| Compound | Space group | System | measured | Method | Remark | Result |
|---|---|---|---|---|---|---|
| tetragonal TbAgSe$_{2}$ | I4$_{1}$md, no. 109 | V$_{Se}^{0}$ | - | HSE06 hybrid DFT | 4f moments left out | total magnetic moment difference (cell with one vacancy minus perfect cell) 0.00 μB |
| MgCd2Se2S | Cmc21 | - | - | r²SCAN+rVV10 | - | E$_{f}$ -1.01 eV atom⁻¹ |
| orthorhombic Pb$_{2}$PtO$_{4}$ | Pbam, no. 55 | (010) surface plane | - | r²SCAN+rVV10 | - | surface energy σ 0.68 J/m² |
| pseudobrookite-type iron dititanate | - | V$_{Fe}^{0}$ | - | r²SCAN+U | - | total magnetic moment difference (cell with one vacancy minus perfect cell) 4 μB |
| hexagonal La$_{3}$MgAlS$_{7}$ | P6$_{3}$, no. 173 | - | - | r2SCAN meta-GGA | - | bulk modulus K 59 GPa |
| orthorhombic Ru$_{2}$Ir | Cmcm, no. 63 | (001) surface plane | - | r2SCAN meta-GGA | - | vacuum work function 5.27 eV |
| rhombohedral Y$_{3}$BiO$_{6}$ | R-3, no. 148 | - | - | the study of doping limits (r²SCAN, against HSE06's band edges) | - | n-type doping limit below the conduction band minimum 2.20 eV; p-type doping limit above the VBM 0.54 eV |
| monoclinic CuBSeS | Cc, no. 9 | - | - | HSE06 hybrid DFT | - | computed lowest direct bandgap 2.37 eV; computed SOC-corrected band gap 2.36 eV |
| orthorhombic Ba$_{2}$La$_{2}$O$_{5}$ | Pbam, no. 55 | - | - | r2SCAN meta-GGA | - | magnetization M 0.00 μB per atom |
| triclinic SrHf$_{7}$O$_{15}$ | P-1, no. 2 | - | - | r2SCAN meta-GGA | - | modulus of rigidity (G) 78 GPa; tensile modulus 202 GPa |
| perovskite LaPdO₃ | - | - | - | r²SCANh | - | computed E$_{gap}$ 0.00 eV |
| MgF2 | Pbcn | - | MgF2 (rutile, P42/mnm): shear modulus = 55.06 GPa (polycrystal, 298 K, ultrasonic pulse); MgF2 (tetragonal, P42/mnm): Young's modulus = 138.5 GPa | r2SCAN meta-GGA | - | modulus of rigidity (G) 53 GPa; tensile modulus 136 GPa |
| cubic InAl$_{3}$P$_{4}$ | P-43m, no. 215 | Cu$_{Al}$ | - | the study of a defect (r²SCAN, against HSE06's band edges, with one trapped carrier's self-interaction removed) | - | mid-gap defect formation energy in the most favourable chemical-potential limit 1.37 eV |
| monoclinic Ta$_{2}$Nb$_{5}$W$_{5}$ | C2/m, no. 12 | - | - | r2SCAN meta-GGA | - | ρ 14.20 g/cc; energy relative to the most stable decomposition products 33 meV per atom; cohesive energy of the solid 7.36 eV atom⁻¹; Fermi-level density of states 0.81 per eV per atom |
| Mg8Cd16TeSe16S7 | Pm | - | - | HSEsol | - | computed SOC-corrected band gap 2.11 eV; ρ 4.73 g/cc; energy relative to the most stable decomposition products 48 meV per atom |
| SrCd2Cl6 | Pbcn | - | - | r2SCAN meta-GGA | - | mean atomic volume 26.0 Å3/atom |
| Hf6Rh7Al16 | Fm-3m | (110) surface | - | r2SCAN meta-GGA | - | surface energy σ 1.95 J/m² |
| fluorite-type PtSn$_{2}$ | Fm-3m, no. 225 | (211) surface plane | - | r2SCAN meta-GGA | - | vacuum work function 4.45 eV |
| monoclinic Tl$_{8}$ZrTi$_{7}$W$_{8}$O$_{40}$F$_{8}$ | Cm, no. 8 | - | - | r²SCANh | - | computed SOC-corrected band gap 4.12 eV; ρ 6.55 g/cc; energy relative to the most stable decomposition products 31 meV per atom |
| monoclinic LiNdS$_{2}$ | P2$_{1}$/c, no. 14 | - | - | r²SCAN+rVV10 | - | mean atomic volume 20.5 Å3/atom |
| monoclinic BaMgIn$_{11}$ | C2/m, no. 12 | - | - | r²SCAN+rVV10 | - | E$_{f}$ -0.17 eV atom⁻¹ |
| tetragonal Y$_{3}$Co$_{2}$B$_{2}$N$_{3}$ | I4/mmm, no. 139 | V$_{N}^{0}$, N-rich | - | r2SCAN meta-GGA | - | formation energy 3.40 eV |
| Co16SiO3(CO3)15 | R32 | - | - | r²SCAN+U | - | mean atomic volume 9.5 Å3/atom |
| triclinic Cd$_{15}$AuO$_{8}$Te$_{8}$ | P1, no. 1 | - | - | r2SCAN meta-GGA | - | bulk modulus K 56 GPa |
| tetragonal Mn$_{2}$Al | I4/mmm, no. 139 | - | - | r2SCAN meta-GGA | - | E$_{f}$ -0.19 eV atom⁻¹ |
| ecandrewsite (zinc metatitanate) | - | (01-12) surface plane, on: anion | - | r2SCAN meta-GGA | - | ΔE_H* (anion site) 0.28 eV |
| hexagonal Hf$_{5}$Ge$_{3}$ | P6$_{3}$/mcm, no. 193 | (11-22) surface plane | - | r2SCAN meta-GGA | - | vacuum work function 3.84 eV |
| tetragonal AIS | - | - | - | HSE06+D3 | - | magnetization M 0.00 μB per atom |
| orthorhombic ThFe$_{2}$Co$_{3}$ | Cmmm, no. 65 | - | - | r2SCAN meta-GGA | - | largest atomic magnetic moment 2.75 μB; J$_{s}$ 1.18 T; magnitude of the spin polarisation P at the Fermi energy 62 %; ferromagnetic stabilization energy relative to the lowest competing magnetic order 62 meV per magnetic atom |
| orthorhombic DyPd₂Ga | Pnma | (101) surface | - | r2SCAN meta-GGA | on (101), S next to Dy, H to Pd | r2SCAN H$_{2}$S* dissociation barrier 0.03 eV; DFT-r2SCAN transition-state energy for bond cleavage in H$_{2}$S -0.843 eV |
| orthorhombic Sr$_{2}$MgP$_{2}$ | Cmc2$_{1}$, no. 36 | - | - | r²SCAN+rVV10 | - | E$_{f}$ -1.24 eV atom⁻¹ |
| BiNiO3 | P-1 | - | band gap = 1.1 eV (triclinic distorted perovskite, powder, soft X-ray emission and absorption) | r²SCAN+U+rVV10 | - | computed E$_{gap}$ 0.81 eV |